Computed values

pyrite-type AuSb$_2$ / optB86b-vdW / mean atomic volume 25.6 Å3/atom; vs observed: volume 24.60 Å³/atom (diffraction)
Y3VO6 (space group Cmc21) / r2SCAN / mean atomic volume 13.4 Å3/atom
YCu3O4 (space group Pm-3n) / r2SCAN / mean atomic volume 10.9 Å3/atom
beta-Li$_2$SO$_4$ (space group P2$_1$/c) / HSE06 / mean atomic volume 11.8 Å3/atom; vs observed: volume 11.70 Å³/atom (diffraction)
ZnCu$_2$SiTeSe$_3$ (space group P1) / r2SCANh / mean atomic volume 22.4 Å3/atom
Sc$_2$GeTe$_4$ (space group R-3m) / r2SCAN / mean atomic volume 30.1 Å3/atom
dolomite-type MgCdC$_2$O$_6$ (space group R-3) / r2SCAN+rVV10 / mean atomic volume 10.2 Å3/atom; vs observed: volume 10.30 Å³/atom (diffraction)
Zn$_8$TeS$_7$ (space group F-43m) / HSE06 / mean atomic volume 21.0 Å3/atom
NaLiZnSe2 (space group No. 156) / r2SCAN / mean atomic volume 20.9 Å3/atom
NaYP4O12 (space group Cc) / r2SCAN+rVV10 / mean atomic volume 12.2 Å3/atom
CdAg$_2$SiTe$_3$S (space group Cm) / r2SCAN / mean atomic volume 28.9 Å3/atom
SnVTiC (space group P6$_3$mc) / r2SCAN / mean atomic volume 14.2 Å3/atom
TbHBr2 (space group P63/mmc) / r2SCAN / mean atomic volume 23.3 Å3/atom
VTi$_4$Ge$_3$ (space group I4/mcm) / r2SCAN / mean atomic volume 15.4 Å3/atom
Mg2Ga2Se2S3 (space group P-3m1) / r2SCAN / mean atomic volume 21.9 Å3/atom
MgGeO$_3$ ilmenite / optB86b-vdW / mean atomic volume 9.9 Å3/atom; vs observed: volume 9.67 Å³/atom (diffraction)
barium nickelate (space group P63cm) / r2SCAN / mean atomic volume 13.2 Å3/atom; vs observed: BaNiO3 (P63mc): volume 13.20 Å³/atom (diffraction)
ZrGeSb (space group P4/nmm) / r2SCAN / mean atomic volume 21.2 Å3/atom
hexagonal GaYO$_3$ (space group P6$_3$cm) / r2SCANh / mean atomic volume 12.2 Å3/atom
Ru$_2$LiSi (space group Fm-3m) / r2SCAN / mean atomic volume 12.0 Å3/atom
TbLiO$_2$ (space group Pnma) / r2SCAN / mean atomic volume 12.6 Å3/atom
Al$_2$CTe (space group I-42d) / HSE06+D3 / mean atomic volume 17.9 Å3/atom
Al$_2$BeS$_4$ (space group I-42m) / r2SCAN+rVV10 / mean atomic volume 19.0 Å3/atom
CdBaO$_2$ (space group Pnma) / r2SCAN+rVV10 / mean atomic volume 16.7 Å3/atom; vs observed: volume 16.86 Å³/atom (diffraction)